First-principles data

Within HSE06@PBE, MgZnSi2N4 in P2_1 is found to have a computed minimum direct energy gap of 5.522 eV. InGa5N6 in Cm (biaxial ε_∥ = -0.5%, (001) plane) was studied in HSE06@PBE, where its computed minimum direct energy gap equals 2.500 eV. Within HSE06@PBE, K2PbSnCl6 in P4/mmm is found to have a computed minimum direct energy gap of 1.920 eV. MgS in P63mc (at 4.5 GPa) was studied in DFT-PBE, where its computed minimum direct energy gap equals 3.677 eV. Within HSE06@PBE, ordered Sn0.5Si0.5O2 in P2_1/c (uniaxially strained by +1% along [100]) is found to have a computed minimum direct energy gap of 3.928 eV. Within optB88-vdW, CaFCl in P4/nmm (biaxial ε_∥ = -1.5%, (001) plane) is found to have a computed minimum direct energy gap of 5.769 eV. Within PBE+D3(BJ), HfSSe in C2/m is found to have a computed minimum direct energy gap of 0.422 eV. Within AM05, SrGa2TiO6 in R32 (constrained to the SrAl2TiO6 lattice) is found to have a computed minimum direct energy gap of 2.085 eV. ordered Mg0.75Zn0.25F2 in Pmmm was studied in DFT-PBEsol, where its computed minimum direct energy gap equals 5.349 eV. Within GW (G0W0 from PBE), smithsonite (ZnCO3) in R-3c (-3% biaxial strain in the (10-10) plane) is found to have a computed minimum direct energy gap of 7.099 eV. ordered InP0.25As0.75 in Cm was studied in DFT-HSE06, where its computed minimum direct energy gap equals 0.634 eV. ordered Mg0.2Cd0.8Te in Imm2 (biaxial ε_∥ = +2.4%, (010) plane) was studied in DFT-PBE, where its computed minimum direct energy gap equals 0.673 eV. Mg2SnSiO6 in R3 (-3% uniaxial strain along [0001]) was studied in HSE06@PBE, where its computed minimum direct energy gap equals 5.302 eV. Within DFT-PBE, PbZn3Se2Te2 in Cm (-2.4% biaxial strain in the (010) plane) is found to have a computed minimum direct energy gap of 1.266 eV. Within DFT-HSE06, sapphire (Al2O3) is found to have a computed minimum direct energy gap of 7.694 eV. In experiments on it, the band gap is 9.0 eV (sapphire). Within BLYP, Cu2InGaTe4 in I-4 (uniaxially strained by +3% along [001]) (remark: doubtful: the gap is so narrow that the bands may be crossed or inverted) is found to have a computed minimum direct energy gap of 0.122 eV. When Cu2InGaTe4 (alloy, I-42d) is measured, the band gap is 1.27 eV (film, optical absorption). Within PBE0@PBE, WTeO6 in R-3 is found to have a computed minimum direct energy gap of 4.568 eV. Within DFT-HSE06, YScGaN3 in P3m1 (constrained to the YScInN3 lattice) is found to have a computed minimum direct energy gap of 2.454 eV. La2LuAl3O9 in Cmmm was studied in PBE+D3, where its computed minimum direct energy gap equals 3.621 eV. InAlPAs in Pm was studied in HSE06@PBE, where its computed minimum direct energy gap equals 1.793 eV. Within DFT-HSE06, K3RbSeTe4 in Imm2 (biaxial ε_∥ = -0.5%, (001) plane) is found to have a computed minimum direct energy gap of 1.183 eV. ordered In0.25Ga0.75N in Pmn2_1 was studied in HSE06@PBE, where its computed minimum direct energy gap equals 2.183 eV. In experiments on In0.25Ga0.75N (alloy, P63mc), the band gap is 2.55 eV (film, 105 nm, 295 K, optical transmission). MgCdHF3 in Cmcm (at 12 GPa) was studied in PBE0@PBE, where its computed minimum direct energy gap equals 7.827 eV. Within r²SCAN+rVV10, AlBN2 in P-6m2 is found to have a computed minimum direct energy gap of 2.957 eV.